ZrTiO4 [I-4m2], (100) surface, 7.8 Å film by HSE03 -> computed bandgap 4.21 eV [experiment: bulk ZrTiO4 (alloy, Pbcn): band gap = 3.65 eV (diffuse reflectance at room temperature)]
Na$_{2}$Li$_{4}$MnCl$_{8}$ [No. 139] by DFT-PBE -> ΔE$_{f}$ -1.68 eV atom⁻¹
Ir$_{2}$Ni, (0001) surface slab, approximately 13 Å thick, {111} in cubic notation by DFT-PBE -> lattice constant a 2.700 Å, mean distance to the closest neighbouring atom 2.577 Å, height difference Δz between the highest and lowest atoms 10.48 Å
RbKNiF$_{6}$ [No. 216] by DFT-PBEsol -> ΔE$_{f}$ -2.23 eV atom⁻¹